Simulation summary

| formula | symmetry | case | method | remark | result | experiment |
|---|---|---|---|---|---|---|
| CaZnAsCl | - | point defect Te_Cl in a sheet, on 1 of 8 sublattice sites | HSE06 | - | calculated max. energy gap near EF 1.595 eV; calculated energy separation between the highest filled and lowest empty states 0.000 eV | - |
| HfPt4In | P2_1/m, No. 11 | point defect Fe_Pt (next to 3 Hf, 1 In and 8 Pt), on 1 of 16 sublattice sites | HSE06 | doubtful: it includes the strain energy of another functional's geometry | substitution energy E_sub 0.67 eV | - |
| ramsdellite titanium(IV) oxide | Pnma, No. 62 | - | PBE0 | - | calculated max. energy gap near EF 4.899 eV; calculated energy separation between the highest filled and lowest empty states 4.899 eV | TiO2 (tetragonal): band gap 3.1 eV |
| Mg8PdAu2 | Immm, No. 71 | (001) slab, 18.7 Å thin film | HSEsol | - | electron work function 3.88 eV | - |
| VW2CN2 | P-6m2 | (11-20) surface, 8.5 Å film | HSE06 | doubtful: it includes the strain energy of another functional's geometry | surface energy per unit area 3.39 J m⁻² | - |
| Ti2Au2AlTl | P-4m2, No. 115 | - | HISS | - | bulk modulus B0 131 GPa | - |
| Sr3Ca4Zn | P4/mmm, No. 123 | neutral point defect Ca_Sr (site 2 of 2), supercell of 32 atoms | r2SCAN | - | N(E) within ~0.4 eV of EF 1.089 states/eV per atom | - |
| Sc6RuP2 | P31m | neutral Ru-on-P antisite, 27-atom cell | r2SCAN | - | N(E) within ~0.4 eV of EF 0.895 states/eV per atom | - |
| Ir2GeB2 | I4/mmm, No. 139 | - | r2SCAN | - | atomic volume 11.7 Å³ per atom | - |
| Cd2PbGeP4 | I-4, No. 82 | - | r2SCAN | - | bulk modulus B0 64 GPa | - |
| Ca2Pd4SnGe3 | P-4m2, No. 115 | point defect As_Ge (4-fold site), on 1 of 12 sublattice sites | r2SCAN+SOC | - | N(E) within ~0.4 eV of EF 0.460 states/eV per atom | - |
| Mg2Sc3Ni2 | Cmmm | (110) surface, 7.2 Å film | r2SCAN | - | electron work function 3.61 eV | - |
| WAs2 (tungsten diarsenide) | C2/m, No. 12 | neutral point defect Au_i, supercell of 36 atoms | PBEsol | - | N(E) within ~0.4 eV of EF 0.381 states/eV per atom | - |
| BaSrNiF6 | P3m1, No. 156 | - | HSE06 | - | crystal density 5.349 g/cm3; average distance from each atom to its closest neighbor 2.152 Å; unit-cell parameter a 5.718 Å; unit-cell parameter c 4.360 Å; average distance d_avg from Ba to the 12 nearest atoms 2.787 Å; average distance d_avg from Sr to the 12 nearest atoms 2.769 Å | - |
| Lu3Te2SeH3 | R32, No. 155 | - | r2SCAN | - | hole effective mass (harmonic mean over directions) 0.196 m₀; Voigt–Reuss–Hill shear modulus 58.85 GPa; modulus of elasticity (Hill average) 142.1 GPa; mixing enthalpy with respect to P-6m2 LuTeH and P-6m2 LuSeH 24.75 meV per atom; νH 0.207; vL (polycrystal) 4.186 km s⁻¹ | - |
| La2Zr2GeO9 | C2/m | N substituting for O (site 3 of 7), 1 in 18 | r2SCAN+D3(BJ)-ATM | - | cell spin magnetic moment 1 μB; max. atomic spin moment ms 0.621 μB | - |
| ZrS3 (zirconium trisulphide) | P2_1/m, No. 11 | - | rMS-RPBEl | - | calculated E_gap 1.35 eV | optical gap 2.17 eV (monoclinic, single crystal, optical transmission) |
| K2IrF6 | P-3m1 | neutral Ir-on-K antisite, 27-atom cell, from the pure elements | SevenNet-0 (machine-learned potential) | - | E_f 6.15 eV | - |
| H2Ti6O13 | C2/m | neutral O vacancy (site 4 of 7), 42-atom cell, from the pure elements | r2SCAN+D3(BJ) | doubtful: it includes the strain energy of another functional's geometry | E_f 5.72 eV | - |
| Mn3Fe3PtNi | P4mm, No. 99 | - | PBEsol | - | magnetic moment per atom 0.69 μ_B/atom | - |
| Ru2CuAl3 | - | (010) thin film, roughly 12 Å in thickness, corresponding to a {110} face of the cubic parent | BLYP | - | N(E) within ~0.2 eV of EF 0.349 states/eV per atom | - |
| ordered Sc0.5Ga0.5N | R-3m, No. 166 | neutral point defect V_Ga, 28-atom simulation cell, with respect to the elemental phases | PBEsol | - | E_f 5.62 eV | - |
| 6R-tantalum disulphide | - | point defect Au_Ta (site 1 of 2), on 1 of 8 sublattice sites | rev-vdW-DF2 | - | N(E) within ~0.4 eV of EF 0.516 states/eV per atom | - |
| Ca2V2O7 (calcium pyrovanadate) | C2/m, No. 12 | (110) slab, 5.6 Å thin film | HISS | - | calculated direct band gap 5.692 eV | bulk Ca2V2O7 (P-1): band gap 2.67 eV (powder, UV-visible absorption edge) |
| Ga2Al2BAs5 | R3m, No. 160 | - | PET-OMat-S (machine-learned potential) | - | atomic volume 21.7 Å³ per atom | - |
| Rb2CuAuO4 | Amm2 | - | OFR2 | doubtful: it includes the strain energy of another functional's geometry | mixing enthalpy with respect to Cmcm RbCuO2 and Cmcm RbAuO2 11.18 meV per atom | - |
| Rb2CdZn2O4 | C2/m | neutral O interstitial, 36-atom cell | r2SCAN | - | largest displacement magnitude among host-lattice atoms 0.563 Å | - |
| Ta2NbAsP2 | Amm2, No. 38 | (010) slab, 5.0 Å thin film | HSE06 | - | N(E) within ~0.2 eV of EF 0.374 states/eV per atom | - |
| Y3RuAu2 | P4/mmm, No. 123 | neutral point defect Ru_Au, supercell of 24 atoms | r2SCAN | - | average outward relaxation of the first-neighbor shell around the defect -0.035 Å; largest displacement magnitude among host-lattice atoms 0.065 Å | - |
| RbSnInCl6 | P312 | (11-20) surface, 3.5 Å film | HISS | - | ionization energy 7.84 eV | - |
| FeNb2S6 | C2/m, No. 12 | - | r2SCAN | doubtful: it includes the strain energy of another functional's geometry | formation enthalpy -0.95 eV per atom | - |
| YSc2S3 | P-3m1, No. 164 | - | HISS | - | N(E) within ~0.4 eV of EF 0.424 states/eV per atom | - |